DFT results

Q: What does PBE give for B substituting for P (site 1 of 2) in Mn2P (P-62m) (11.1% B)?
A: The density of states within about 0.4 eV of the Fermi level is 0.827 states/eV per atom, the spin polarisation near the Fermi level is 24.57 %, the net spin moment of the cell is 28.85 μB and the largest spin moment on one atom is 2.526 μB.

Task: estimate the PBE+D3(BJ) result for a sheet of VSnS2Se2 (Pm) (2-layer slab) (remark: doubtful).
Answer: work function 5.6 eV

Q: What does PBE+D4 give for Cd4Zn2S3Se3 (P3m1)?
A: The calculated widest gap near the Fermi level is 0.728 eV and the calculated gap between filled and empty levels is 0.728 eV.

Q: What does revPBE+D3(BJ) give for a (0001) film of Si3N4 (about 7 Å thick, with Sb for the outermost N)?
A: The calculated smallest direct gap is 1.556 eV.

Task: estimate the PBEsol result for TiNbCN(11-20) surface (P3m1) (d_slab = 4.4 Å).
Answer: surface energy 2.7 J/m²

Experiment gives Co (cubic close-packed (fcc), nanocrystalline, Fm-3m) an ordered moment of 1.8 μB (film, 21.6 nm, for Co, 300 K, SQUID magnetometry).
Task: estimate the PBE result for Co (Fm-3m).
Answer: density of states within about 0.2 eV of the Fermi level 1.125 states/eV per atom, mean Fermi velocity 3.816 10⁵ m/s, spin polarisation near the Fermi level -73.45 % and largest spin moment on one atom 1.677 μB

Task: estimate the PBEsol result for V3RuCo2Si3 (Imm2).
Answer: lattice constant a 3.865 Å, lattice constant b 11.92 Å, lattice constant c 5.414 Å, density 6.074 g/cm³, mean distance to the nearest neighbour 2.334 Å and shortest distance between two atoms 2.311 Å

Q: What does MACE-MPA-0 (machine-learned potential) give for a neutral Te antisite on the Se site in NbWSe2Te2 (P-6m2) (vs. pure elements, 24 atoms/cell) (remark: doubtful: it includes the strain energy of another functional's geometry)?
A: The formation energy is 0.5 eV.

Task: estimate the r2SCAN result for a (010) film of Y3Sc2InN6 (~7 Å thick ({110} of the parent tetragonal lattice)).
Answer: electron affinity 2.3 eV

Q: What does PBEsol give for a sheet of In2GaSb3Te9 (remark: doubtful)?
A: The ionization energy is 5.1 eV.

Q: What does PBEsol give for β-ThCl4?
A: The calculated smallest direct gap is 3.754 eV.

Q: What does PET-OMAD-S (machine-learned potential) give for WMo (Cmme)?
A: The volume is 16 Å³ per atom.

Q: What does PET-OMAD-S+D3(BJ) (machine-learned potential) give for WMoTe2Se2 (Pm)?
A: The bulk modulus is 69 GPa.

Task: estimate the LDA result for BiMoN3 (P4mm).
Answer: volume 14 Å³ per atom

Task: estimate the HSE06@PBE result for a sheet of Sb4SSe3Te2 (Cm) (1-layer) (remark: doubtful).
Answer: electron affinity 4.7 eV

Task: estimate the PBE+D3 result for δ′-LiAl3(111) surface (Pm-3m) (d_slab = 11.6 Å) (remark: doubtful: it includes the strain energy of another functional's geometry).
Answer: surface energy 1.1 J/m²

Task: estimate the PBE+D3(BJ) result for a Cr dopant on a Mo site (site 1 of 3) in WMo3S4Se4 (P3m1) (1 of 9 replaced) (remark: doubtful).
Answer: substitution energy 0.6 eV

Q: What does rVV10 give for SnPb3O4 (I4mm)?
A: The calculated band gap is 0.9 eV.

Task: estimate the LDA result for a C dopant on a N site in Ge3N4 (I-43d) (with 6.25% carbon).
Answer: net spin moment of the cell 1 μB and largest spin moment on one atom 0.231 μB

As measured, undoped HfS2 (P-3m1) has a band gap of 1.96 eV (indirect).
Q: What does LAK give for a Br dopant on a S site in 1T-HfS2 (1-in-18 doping, with -3% equibiaxial strain parallel to (0001))?
A: The calculated widest gap near the Fermi level is 1.244 eV and the calculated gap between filled and empty levels is 0.000 eV.

Q: What does PBEsol give for a (10-10) film of NbN (about 10 Å thick, with Ta for the outermost Nb)?
A: The work function is 4.2 eV.

Q: What does LDA give for a sheet of MgAl2H8 (P-3m1) (3 layers)?
A: The calculated band gap is 4.0 eV.

Q: What does PBEsol give for a Sb dopant on a Te site (site 5 of 5) in MgZn4Te5 (Cm) (1 of 15 replaced) (remark: doubtful)?
A: The substitution energy is 1.5 eV.

Experiment gives ScN (Fm-3m) a volume of 11.46 Å³/atom (diffraction).
Task: estimate the PBE result for rock-salt ScN (Fm-3m).
Answer: volume 12 Å³ per atom

Task: estimate the PBE result for the (001) surface of perovskite BaZrS3 (Pnma) (10.6 Å film).
Answer: mean distance to the nearest neighbour 2.612 Å, distance between the film's outermost nuclei 9.797 Å and shortest distance between two atoms 2.350 Å

When PbSe (Fm-3m) is measured, the smallest direct gap is 0.29 eV (rocksalt, 300 K, direct).
Task: estimate the HSE06 result for rock-salt PbSe.
Answer: calculated smallest direct gap 0.877 eV

Task: estimate the PBE+D3 result for CdHgSSe (R3m) (remark: doubtful: it includes the strain energy of another functional's geometry).
Answer: formation energy -0.4 eV per atom

Q: What does PBE+D3(BJ) give for CdIn4As4S(11-20) surface (R3m) (d_slab = 8.7 Å)?
A: The electron affinity is 4.2 eV.

Task: estimate the PET-MAD-S 1.6 (machine-learned potential) result for SnSi5GeC5 (Pm).
Answer: shear modulus (Hill average) 124.9 GPa, Young's modulus (Hill average) 300.4 GPa, highest zone-centre vibration of the computed cell 822.2 cm⁻¹, energy of mixing from SnSi5Ge6 and SnSi5C6 in the Pm structure 250.7 meV/atom, Poisson's ratio (Hill average) 0.203 and Vickers hardness (empirical estimate) 18.86 GPa

Q: What does SevenNet-0 (machine-learned potential) give for NaLaSn2O6 (I-42m)?
A: The volume is 13 Å³ per atom.

Q: What does MACE-MPA-0 (machine-learned potential) give for In3Al2GaN6(010) surface (Cm) (d_slab = 14.9 Å)?
A: The surface energy is 1.3 J/m².

Q: What does r2SCAN give for a (001) film of Mo (about 8 Å thick, with Au for the outermost Mo)?
A: The density of states within about 0.2 eV of the Fermi level is 0.885 states/eV per atom.